First-principles data

γ''-NbNi3 (#139), +0.75% biaxial strain in the (001) plane by WC → DOS near EF (about ±0.2 eV) 0.430 states/eV per atom, Fermi velocity averaged over the Fermi surface 3.953 10⁵ m/s
AlB2-type CrB2, +1.5% biaxial strain in the (0001) plane by BEEF-vdW → DOS near EF (about ±0.2 eV) 0.729 states/eV per atom, Fermi velocity averaged over the Fermi surface 2.864 10⁵ m/s, spin polarization near the Fermi level 50.89 %, max. atomic spin moment ms 1.502 Bohr magnetons; vs experiment: unstrained CrB2 (hexagonal C32 (AlB2-type), P6/mmm): ordered moment 0.5 μB (single crystal, for Cr, neutron scattering)
D022 TaPd3 (I4/mmm) by r²SCAN+SOC → DOS near EF (about ±0.2 eV) 0.335 states/eV per atom, Fermi velocity averaged over the Fermi surface 5.545 10⁵ m/s
TiIrGe (P-6m2) by LDA (VWN) → DOS near EF (about ±0.2 eV) 0.679 states/eV per atom, Fermi velocity averaged over the Fermi surface 4.158 10⁵ m/s
CuAuSn (I4/mmm), +1% biaxial strain in the (001) plane by v2-sregTM → DOS near EF (about ±0.2 eV) 0.303 states/eV per atom
TaAu (#123) by DFT-LDA → DOS near EF (about ±0.2 eV) 0.663 states/eV per atom, Fermi velocity averaged over the Fermi surface 6.295 10⁵ m/s
FePt3 (#139), +0.75% biaxial strain in the (001) plane by HSE06 hybrid DFT → DOS near EF (about ±0.2 eV) 0.569 states/eV per atom, spin polarization near the Fermi level -38.50 %, max. atomic spin moment ms 3.737 Bohr magnetons; vs experiment: unstrained FePt3 (phase not stated): ordered moment 3.3 μB (for Fe)
Fe7Pt (#47) by rVV10 → DOS near EF (about ±0.2 eV) 0.828 states/eV per atom, spin polarization near the Fermi level -11.10 %, max. atomic spin moment ms 2.806 Bohr magnetons, magnetocrystalline anisotropy energy (positive for an easy axis) 0.024 meV atom⁻¹, magnetocrystalline anisotropy energy per unit volume (positive values favor an easy axis) 0.312 MJ/m³, orbital magnetic moment μL of the most magnetic species 0.067 Bohr magnetons
Pt2RuAl4 (#160), on the lattice of Ni2RuAl4 by HSE06 hybrid DFT (remark: doubtful: the average over energy may be far from the value at the Fermi level itself, and can even change the other way) → DOS near EF (about ±0.2 eV) 0.423 states/eV per atom
Hf2S (#194), +1.5% shear strain between [0001] and [11-20] by HSE06 hybrid DFT → DOS near EF (about ±0.2 eV) 0.335 states/eV per atom, E_strained − E_unstrained 1.521 meV atom⁻¹, shearing stress 1.676 GPa
Ru6PtNi2 (#164), at 6 GPa by r2SCAN meta-GGA → DOS near EF (about ±0.2 eV) 1.200 states/eV per atom
CrPt4Ni3 (I4/mmm), -1.2% uniaxial strain along [001] by GGA-PBEsol → DOS near EF (about ±0.2 eV) 1.431 states/eV per atom, spin polarization near the Fermi level -0.28 %, max. atomic spin moment ms 2.101 Bohr magnetons, magnetocrystalline anisotropy energy (positive for an easy axis) -0.293 meV atom⁻¹, magnetocrystalline anisotropy energy per unit volume (positive values favor an easy axis) -3.631 MJ/m³, orbital magnetic moment μL of the most magnetic species 0.075 Bohr magnetons
full-Heusler ZrCo2Ga by GGA-PBEsol → DOS near EF (about ±0.2 eV) 0.507 states/eV per atom, Fermi velocity averaged over the Fermi surface 3.079 10⁵ m/s, spin polarization near the Fermi level 57.43 %, max. atomic spin moment ms 0.570 Bohr magnetons
Y4CGa2 (#139), on the lattice of Y4CSn2 by r2SCAN meta-GGA → DOS near EF (about ±0.2 eV) 0.718 states/eV per atom
Ta3Co5 (#65) by rSCAN → DOS near EF (about ±0.2 eV) 0.878 states/eV per atom
BaZnBiSb (#139) by GGA-PBEsol → DOS near EF (about ±0.2 eV) 0.209 states/eV per atom, Hill-averaged shear modulus GH 23.04 GPa, polycrystalline Young's modulus (Hill) 57.98 GPa, elastic modulus C11 80.03 GPa, elastic modulus C12 33.67 GPa, elastic modulus C13 25.19 GPa
TiSiC2 (Pmm2), on the lattice of PbSiC2 by rev-vdW-DF2 → DOS near EF (about ±0.2 eV) 0.672 states/eV per atom
epsilon1-Cu3Ge (Pmmn) by BEEF-vdW → DOS near EF (about ±0.2 eV) 0.272 states/eV per atom
In2AgP (#63) by DFT-LDA → DOS near EF (about ±0.2 eV) 0.421 states/eV per atom
Mo4CuGeC2 (#187) by r²SCAN+SOC → DOS near EF (about ±0.2 eV) 0.558 states/eV per atom
Hf3S3Se2Te (#156) by optB88-vdW → DOS near EF (about ±0.2 eV) 0.170 states/eV per atom
Cu2HgGeSeTe3 (Cm) by rev-vdW-DF2 → DOS near EF (about ±0.2 eV) 0.081 states/eV per atom
Li3YBi2 (#164) by r²SCAN-L → DOS near EF (about ±0.2 eV) 0.063 states/eV per atom
Ag2CuAl2 (#12) by r2SCAN meta-GGA → DOS near EF (about ±0.2 eV) 0.226 states/eV per atom
Pt5Ag3 (#38) by rev-vdW-DF2 → DOS near EF (about ±0.2 eV) 0.807 states/eV per atom
Sr2MgNbO6 (C2/m), +1.5% biaxial strain in the (001) plane by GGA-PBEsol → DOS near EF (about ±0.2 eV) 0.711 states/eV per atom, E_strained − E_unstrained 3.763 meV atom⁻¹, mean in-plane stress (negative in compression) 3.385 GPa
2H-TaS2, +1.2% uniaxial strain along [1-100] by HSE06+D3(BJ) → DOS near EF (about ±0.2 eV) 0.607 states/eV per atom, E_strained − E_unstrained 1.706 meV atom⁻¹, uniaxial stress σ (positive in tension) 2.474 GPa
L12 Fe3Ga, +0.75% uniaxial strain along [111] by r2SCAN meta-GGA → DOS near EF (about ±0.2 eV) 0.404 states/eV per atom, Fermi velocity averaged over the Fermi surface 3.584 10⁵ m/s, spin polarization near the Fermi level -39.11 %, max. atomic spin moment ms 2.581 Bohr magnetons, E_strained − E_unstrained 0.318 meV atom⁻¹, uniaxial stress σ (positive in tension) 2.209 GPa; vs experiment: unstrained Fe3Ga (Fm-3m): ordered moment 2.5 μB (for Fe)
Mg4Sn3 (#71), at 2 GPa by r2SCAN meta-GGA → DOS near EF (about ±0.2 eV) 0.362 states/eV per atom
Co4Ni3Ga (#139) by MS1 → DOS near EF (about ±0.2 eV) 0.565 states/eV per atom, spin polarization near the Fermi level -35.65 %, max. atomic spin moment ms 1.802 Bohr magnetons
CeMnCuGe2 (#119) by TM → DOS near EF (about ±0.2 eV) 1.709 states/eV per atom, spin polarization near the Fermi level 47.72 %, max. atomic spin moment ms 3.196 Bohr magnetons
CsRbIrCl4Br2 (#119), +1.2% biaxial strain in the (001) plane by optB88-vdW (remark: doubtful: the smearing may have much effect on the result) → DOS near EF (about ±0.2 eV) 1.152 states/eV per atom, max. atomic spin moment ms 0.000 Bohr magnetons